Simulation summary

Formula	Space group	Case	Method	Remark	Result	observed
BaCd2P2	P-3m1	-2.4% biaxial strain in the (0001) plane, other dimensions held	DFT-PBE	doubtful	mean clamped-ion dielectric constant 11.96; mean long-wavelength refractive index 3.458	-
CuAu-ordered GaAlN2	P-4m2	-	RPBE	-	mean clamped-ion dielectric constant 5.074	Al0.5Ga0.5N (alloy, P63mc): electronic permittivity 4.4 (film, in the basal plane, infrared ellipsometry)
C2SiZr	P3m1	(0001) plane strained biaxially by +1.6%	r2SCAN+D3(BJ)-ATM	doubtful	mean clamped-ion dielectric constant 12.43; mean long-wavelength refractive index 3.525	-
potassium tetrafluorogallate	I-4m2	-	DFT-PBE	-	mean clamped-ion dielectric constant 1.948; mean long-wavelength refractive index 1.396; ne − no 0.007	-
3C-silicon carbide	F-43m	-	DFT-PBEsol	-	mean clamped-ion dielectric constant 7.108; mean long-wavelength refractive index 2.666; ne − no 0.000	electronic permittivity 6.52 (3C, 300 K), refractive index 2.64 (3C, at 620 nm, 293 K); SiC (hexagonal (synthetic moissanite), P63mc): size of the birefringence 0.043 (single crystal, at 589 nm)
AsOsP	Pmn21	P = 2 GPa	DFT-PBE	doubtful	mean clamped-ion dielectric constant 19.31; mean long-wavelength refractive index 4.395	-
GeIn2O7Si	Cm	-	r2SCAN+D3(BJ)-ATM	-	mean clamped-ion dielectric constant 3.393; mean long-wavelength refractive index 1.842	-
wurtzite aluminum nitride	P63mc	(10-10) plane strained biaxially by -0.8%	DFT (LDA)	-	mean clamped-ion dielectric constant 4.511	unstrained AlN (P63mc): electronic permittivity 4.6